Computed values

α-yttrium trialuminide, neutral Y vacancy, 24-atom cell, Al-rich growth conditions by LAK (remark: doubtful: it includes the strain energy of another functional's geometry) => formation energy 1.72 eV
α-potassium acid fluoride [I4/mcm, No. 140] by r2SCAN meta-GGA => unit cell dimension a 5.607 angstrom, lattice parameter c 6.705 angstrom; vs lab value: a = 5.668, c = 6.801 Å (X-ray diffraction)
tetragonal Bi$_{8}$K$_{3}$Rb [P$\bar{4}$m2, No. 115] by PET-MAD-S 1.6 (machine-learned potential) (remark: doubtful) => energy of mixing ΔE$_{mix}$ (reference states: KBi$_{2}$ and RbBi$_{2}$, both in space group Fd$\bar{3}$m) -0.062 meV per atom
monoclinic Ge$_{3}$Sn (110) [C2/m, No. 12], H-terminated 8.0 Å slab by DFT (PBEsol) => conduction band minimum below the vacuum level 3.64 eV
1T-titanium(IV) selenide [P$\bar{3}$m1, No. 164], substitutional S impurity at the Se site, 1/18 substitution by DFT-LDA => DOS within ~0.4 eV of E$_{F}$ 0.334 states/eV per atom
monoclinic GaIn$_{3}$Te$_{2}$Se$_{2}$ [Cm, No. 8], atomically thin sheet, 2 layers thick by r2SCAN+D4 => calculated minimum direct band gap 1.217 eV
rhombohedral Sn$_{2}$ZnCdO$_{6}$ [R3, No. 146] by MACE-MPA-0 (machine-learned potential) => average volume per atom 12.7 Å3/atom
monoclinic SnTiSSe$_{3}$ [Pm, No. 6], atomically thin sheet, 1L by DFT-LDA (remark: doubtful) => work function φ 6.13 eV
Ni2GeSi [P21/m] by DFT (PBEsol) => DOS within ~0.2 eV of E$_{F}$ 0.316 states/eV per atom
Hf5ZrTiN7 [R3m] by r2SCAN meta-GGA => DOS within ~0.4 eV of E$_{F}$ 0.315 states/eV per atom
Mo3Nb2VS12, sheet by r2SCAN meta-GGA => formation energy per atom -1.05 eV atom⁻¹
rhombohedral Co$_{6}$Ir [R$\bar{3}$, No. 148] by DFT (PBEsol) => spin polarisation near the Fermi level -27.62 %, maximum local spin moment 1.502 μB